First-principles data

In experiments on Y2S3 (P21/m), the formation enthalpy is -1180 kJ/mol (298 K). delta-yttrium sulfide was studied in revPBE+D3, where its formation energy from the elements equals -2.23 eV per atom.
When Co2Al5 (P63/mmc) is measured, the formation enthalpy is -70 kcal/mol (hexagonal). Co2Al5 in P63/mmc was studied in LAK, where its formation energy from the elements equals -0.28 eV per atom.
In experiments on Na2O (Fm-3m), the formation enthalpy is -99.45 kcal/mol, or -1.438 eV/atom (291 K). sodium oxide in Fm3̄m, #225 was studied in HSEsol, where its formation energy from the elements equals -1.24 eV per atom.
K2CuNbS4 in Fddd was studied in HSE06, where its formation energy from the elements equals -1.18 eV per atom.
Within revPBE, ThCr2Si2-type BaPd₂As₂ is found to have a formation energy from the elements of -0.72 eV per atom.
Experimentally, LiAlSi2O6 (C2/c) has a formation enthalpy of -730.1 kcal/mol (α spodumene, 298 K). Within optB88-vdW, LiAlSi₂O₆ in C2/c, #15 is found to have a formation energy from the elements of -3.00 eV per atom.
Measurements on ScAg (Pm-3m) find a formation enthalpy of -52.5 kJ/mol. CsCl-type ScAg was studied in LAK, where its formation energy from the elements equals -0.10 eV per atom.
As measured, NaNO2 (Imm2) has a formation enthalpy of -359.4 kJ/mol (298 K). ferroelectric sodium nitrite was studied in rVV10, where its formation energy from the elements equals -0.98 eV per atom.
Experimentally, Rh2S3 (Pbcn) has a formation enthalpy of -262.8 kJ/mol (298 K). Rh2S3 in Pbcn was studied in r2SCANh, where its formation energy from the elements equals -0.71 eV per atom.
CsGdHgSe₃ in Cmcm, #63 was studied in r2SCAN, where its formation energy from the elements equals -1.45 eV per atom.
Within PBE0, trirutile-type magnesium tantalate is found to have a formation energy from the elements of -2.99 eV per atom.
Measurements on K2B4O7 (phase not stated) find a formation enthalpy of -3326.3 kJ/mol (298 K). Within PBE, potassium tetraborate in P1̄, #2 is found to have a formation energy from the elements of -2.39 eV per atom.